Computed values

## orthorhombic potassium metagermanate (Cmc2_1)
HSE06 hybrid DFT results
theoretical least direct gap: 4.99 eV
density: 3.01 g/cm³
experiment: K2GeO3 (phase not stated): density 3.4 g/cm³ (294.65 K)

## tetragonal TaW3Si8 (P4/mmm)
RPBE results
adsorption energy of H by RPBE: -0.30 eV
adsorption energy of OH by RPBE: -1.29 eV
adsorption energy of H less that of OH by RPBE: 0.98 eV

## MgZnGeO4 (P4122)
HSE06 hybrid DFT results
volume: 10.3 Å³ per atom

## tetragonal TlCuF3 (I4/mcm)
r2SCAN meta-GGA results
shear modulus: 23 GPa
Young's modulus: 60 GPa

## (111) cubic NiCuZn2 surface (Fm-3m), nonmagnetic calculation
r2SCAN meta-GGA results
work function: 4.48 eV

## triclinic TlY8Mn7O24 (P-1)
r2SCAN+U results
shear modulus: 62 GPa
Young's modulus: 166 GPa

## triclinic Cs2S4O13 (P-1)
r2SCAN+rVV10 results
share of the equilibrium shape on its main form of face: 24 %
sphericity of the equilibrium shape: 0.86

## InTe (P63/mmc)
r2SCAN meta-GGA results
volume: 37.6 Å³ per atom
experiment: InTe (Fm-3m): volume 29.22 Å³/atom (diffraction)

## Sr9Fe5WO21 (C2/m)
r2SCAN+U results
formation energy: -2.55 eV per atom

## orthorhombic WMo2Ni3Pd3 (Pmmm)
r2SCAN meta-GGA results
shear modulus: 101 GPa
Young's modulus: 266 GPa

## (001) tetragonal ZrW3Zn surface (P4mm)
RPBE results
adsorption energy of H by RPBE: -0.63 eV
adsorption energy of N by RPBE: -3.15 eV
adsorption energy of H less that of N by RPBE: 2.52 eV

## Zr7Ni2As8 (Pm)
r2SCAN meta-GGA results
shear modulus: 60 GPa
Young's modulus: 151 GPa

## LiCuZnTe2 (R3m), (02-21) surface
r2SCAN meta-GGA results
surface energy: 0.26 J/m²

## orthorhombic LaTiClF6 (Pnma)
r2SCAN meta-GGA results
formation energy: -3.80 eV per atom

## (11-20) rhombohedral Sc6Cu6Be14Zn3 surface (R-3m)
r2SCAN meta-GGA results
surface energy: 1.95 J/m²

## Li24CuZn7P4 (P3m1), (0001) surface
RPBE results
adsorption energy of N by RPBE: -0.61 eV

## cubic SrLa2O4 (Fd-3m)
r2SCAN meta-GGA results
formation energy: -3.41 eV per atom

## orthorhombic BaYAuTe3 (Cmcm)
r2SCAN+rVV10 results
formation energy: -1.45 eV per atom

## (111) cubic NiGaSi surface (F-43m), sites: 2
the study of adsorption in the RPA (on RPBE's orbitals and structures) results
energy of H on one atom less that at its best other site, in the RPA: -0.29 eV

## monoclinic Dy7InI8Cl16 (P2)
optB86b-vdW results
density: 4.37 g/cm³
energy above competing phases: 55 meV/atom

## K2Cd3Te4 (Pnma)
r2SCAN+rVV10 results
density: 4.93 g/cm³
energy above competing phases: -4 meV/atom
cohesive energy: 2.57 eV/atom
experiment: K2Cd3Te4 (orthorhombic): density 4.93 g/cm³ (193 K, X-ray density)

## Zr15V2W31O128 (R3)
HSE06 hybrid DFT results
theoretical band gap: 2.42 eV

## β-boron oxide (Cmc2_1)
HSE06 hybrid DFT results
volume: 7.4 Å³ per atom
experiment: B2O3 (P3121): volume 9.05 Å³/atom (diffraction)

## Ta5Hg (C2/m)
r2SCAN meta-GGA results
volume: 18.6 Å³ per atom